HSE06 predicts that RbPtO6I (P312) has a calculated E_g of 3.85 eV.

PBEsol predicts that FeInF6 (R-3) (remark: not the ground state; doubtful: two programs disagree under PBEsol) has a V/N of 14.1 Å^3/atom.

Measurements on unstrained Bi2O2Te (tetragonal layered, I4/mmm) find a = 3.98, c = 12.7 Å. r²SCAN gives bismuth oxytelluride (I4/mmm) (-1.6% biaxial strain in the (110) plane) a lattice parameter a of 3.976 Å, a c-axis lattice parameter of 12.59 Å, a density of 9.640 g cm⁻³, a nearest-neighbor distance averaged over all atoms of 2.542 Å, a minimum first-shell distance around O of 2.333 Å and a longest O bond length in the first coordination shell of 2.333 Å.

HSE06 gives LiSr2AgO4 (P4/mmm) (remark: without LO-TO splitting) a highest-frequency Γ mode without LO–TO splitting of 602 cm⁻¹.

r2SCAN+D4 predicts that Al3BN4 (P-43m) (at 1.5 GPa) has a V/N of 9.1 Å^3/atom.

MACE-MPA-0+D3(BJ) (machine-learned potential) predicts that Mg2Al2S3Te2 (P-3m1) (-2.4% biaxial strain in the (0001) plane) has a lowest q = 0 optical phonon frequency ν_opt (minus sign if imaginary) of 30.90 cm⁻¹.

r²SCAN predicts that BaMgCu2P2 (P-3m1) (+1% biaxial strain in the (11-20) plane, other dimensions held) has a lowest q = 0 optical phonon frequency ν_opt (minus sign if imaginary) of 83.98 cm⁻¹.

PET-OMat-S (machine-learned potential) gives MnPtBr6 (R-3) an E_f of -0.56 eV per atom.